First-principles data

monoclinic Te2Se (#5)
functional: HSE03
calculated band gap Eg: 0.40 eV

SiSn (F-43m), (110) surface, 10.6 Å film, hydrogen-capped
functional: HSE06@PBE
calculated band gap Eg: 1.61 eV

Al8PAs7 (Cm)
functional: HSE06@PBE
calculated band gap Eg: 2.13 eV

orthorhombic W2S3Se (#31), two-dimensional crystal, thickness of 3 layers
functional: HSE06 hybrid DFT
calculated band gap Eg: 1.39 eV

LaAlGe (I41md), (110) surface, 6.2 Å film
functional: DFT (PBE)
calculated band gap Eg: 0.00 eV
experimental value: bulk LaAlGe (body-centred tetragonal, LaPtSi type, I41md): band gap 0 eV (metallic, no gap)

fluorite CdF2, (110)-oriented surface, film thickness 11.2 Å
functional: DFT-LDA
calculated band gap Eg: 2.86 eV
experimental value: bulk CdF2 (cubic fluorite, Fm-3m): band gap 8.0 eV

Ge5SSeTe3 (Cm)
functional: HSE06 hybrid DFT
calculated band gap Eg: 0.92 eV

ZrSnS4 (P2/m), sheet, 1 layer
functional: DFT-LDA
remark: doubtful: the gap is so narrow that the bands may be crossed or inverted
calculated band gap Eg: 0.06 eV

CuAl2-type CrSb2, (101)-oriented surface, film thickness 10.6 Å
functional: r2SCAN meta-GGA
calculated band gap Eg: 0.00 eV
experimental value: bulk CrSb2 (marcasite/loellingite type, Pnnm): band gap 0.14 eV (200 to 260 K, thermal gap, from slope Eg/2kT, resistivity vs temperature)

AlGa5NP2As3 (Cm)
functional: r2SCAN meta-GGA
calculated band gap Eg: 0.19 eV

rhombohedral cadmium zinc sulfide (CdZnS2) (#160), (11-20)-oriented surface, film thickness 9.9 Å
functional: HSE06@PBE
calculated band gap Eg: 2.87 eV

monoclinic magnesium cadmium zinc telluride (MgCd2ZnTe4) (#8), (010)-oriented surface, film thickness 11.5 Å
functional: DFT (PBE)
calculated band gap Eg: 1.56 eV

wurtzite CdS, (10-10)-oriented surface, film thickness 18.1 Å
functional: PBE0@PBE
calculated band gap Eg: 2.88 eV
experimental value: bulk CdS (wurtzite, P63mc): band gap 2.42 eV (at Γ)

orthorhombic TiNiSi, (010)-oriented surface, film thickness 3.7 Å
functional: PW91
calculated band gap Eg: 0.00 eV

rhombohedral lithium niobium bismuth oxide (Li2NbBiO6) (#148)
functional: HSE06@PBE
calculated band gap Eg: 2.68 eV

tetragonal indium gallium arsenide (InGa4As5) (#82), (100)-oriented surface, film thickness 13.7 Å
functional: HSE06 hybrid DFT
calculated band gap Eg: 1.28 eV
experimental value: Ga0.8In0.2As (alloy, F-43m): band gap 1.13 eV (film, 300 K, direct, epitaxial single crystal on (100) GaAs, n = 1e17 to 1e18 cm-3, electroreflectance)